When WSSe (P3m1) is measured, the optical gap is 1.89 eV (film, 1 layer, 4 K, reflectance contrast and photoluminescence). PBE+D3(BJ) gives WSSe (P-3m1) a calculated band gap of 0.71 eV.
DFT (PBE) predicts that Pt3Hg3Mg2 (Pm) has an average DOS within approximately ±0.2 eV of the Fermi level of 0.425 states/eV per atom.
In experiments on HfSiO4 (I41/amd), the volume is 10.73 Å³/atom (diffraction). DFT (PBEsol) gives HfSiO4 (hafnium orthosilicate) (P2_1) a cell volume per atom of 10.2 Å^3/atom.
DFT (r2SCAN) gives YSi2NbO8 (I-4m2) an a of 6.679 Å, a c of 5.951 Å, a volumetric mass density of 4.579 g/cm3 and an average nearest-neighbor distance of 1.717 Å.
PET-OMat-S (machine-learned potential) gives GaAlPAs (P3m1) (-1% isotropic strain within the (0001) plane) an energy difference ΔE with respect to the unstrained lattice of 2.377 meV/atom and a ⟨σ∥⟩ (tension positive) of -1.747 GPa.
PET-OMAD-S (machine-learned potential) predicts that Hg4SSeTe2 (P3m1) (+2.4% uniaxial strain along [0001]) has an energy difference ΔE with respect to the unstrained lattice of 3.257 meV/atom and an axial stress under uniaxial loading (tensile positive) of 1.400 GPa.
DFT (LDA) predicts that W2Mo3 (C2/m) (-1% [001] uniaxial strain) has an average DOS within approximately ±0.2 eV of the Fermi level of 0.583 states/eV per atom.
DFT (PBE) predicts that Fe2PtPd (P4/mmm) (-2% biaxial strain in the (100) plane) has a magnetic moment per atom of 1.61 Bohr magnetons per atom.
vdW-DF predicts that B2AlSb3 (Imm2) has a longitudinal sound velocity vl (polycrystalline) of 5.217 km s⁻¹, a S-wave velocity of the polycrystalline material of 3.239 km s⁻¹ and a θD from elastic constants of 373.3 K.
DFT (PBEsol) predicts that rhombohedral perovskite BiAlO3 (under 2.5 GPa) has a lowest Γ-point phonon frequency excluding acoustic modes (imaginary reported as negative) of 83.76 cm⁻¹.
HSE06@PBE predicts that In3GaO6 (R-3) (ordered, space group R-3, 12% unlike pairs) has a calculated band gap of 2.61 eV.
DFT (LDA) predicts that Ga3Al2InN6 (P31m) has a me* of 0.21 m₀.
MACE-MPA-0+D3(BJ) (machine-learned potential) gives Ba2OI2 (Cmmm) a lowest Γ-point phonon frequency excluding acoustic modes (imaginary reported as negative) of 23.46 cm⁻¹.
HSE06@PBE gives BePbF4 (Pnma) (at 1 GPa) a calculated band gap of 6.60 eV.
WC predicts that Sr2HfSnO6 (P4/mmm) has a calculated minimum vertical band gap of 2.878 eV.
When NiPt (disordered, Fm-3m) is measured, the saturation moment per atom is 0.25 μB (disordered, vibrating sample magnetometer). DFT (PBEsol) predicts that CuAu-type NiPt has a magnetic moment per atom of 0.55 Bohr magnetons per atom.
DFT (PBEsol) gives SrMgNi4O8 (I-4m2) (no spin) an a of 5.459 Å, a c of 11.56 Å, a volumetric mass density of 4.574 g/cm3 and an average nearest-neighbor distance of 1.886 Å.
MACE-MPA-0 (machine-learned potential) predicts that Ga2AlP2Sb (P3m1) has a formation energy per atom of -0.30 eV per atom.
PET-OMAD-S (machine-learned potential) predicts that SrCuP (P6_3/mmc) has a cell volume per atom of 20.1 Å^3/atom.
DFT (PBE) gives NiCu2Al (F-43m) a C11 of 151.3 GPa, a C12 of 145.9 GPa, a C44 of 109.4 GPa and a Hill-averaged Poisson ratio of 0.385.
DFT (LDA) gives Sn5S3Se7 (P3m1) (+1.5% biaxial strain in the (0001) plane) an energy difference ΔE with respect to the unstrained lattice of 3.961 meV/atom and a ⟨σ∥⟩ (tension positive) of 1.734 GPa.
MACE-MPA-0 (machine-learned potential) gives Fe2CoNiB4 (Pm) a modulus of rigidity (Hill average) of 126.0 GPa, a Hill Young's modulus EH of 324.3 GPa, a Hill-averaged Poisson ratio of 0.287, a longitudinal sound velocity vl (polycrystalline) of 7.629 km s⁻¹, a S-wave velocity of the polycrystalline material of 4.173 km s⁻¹ and a θD from elastic constants of 698.1 K.
DFT (PBEsol) gives Al4P3As (R3m) (+0.5% [11-20] uniaxial strain) a c of 76.45 Å, a volumetric mass density of 2.712 g/cm3, an average nearest-neighbor distance of 2.378 Å, a shortest Al nearest-neighbour distance of 2.369 Å, a d_max from Al to its first coordination shell of 2.454 Å and an avg. transverse strain εT of -0.132 %.
DFT (PBEsol) predicts that MnVBiSb (P3m1) (at 2 GPa) has a cell volume per atom of 19.8 Å^3/atom.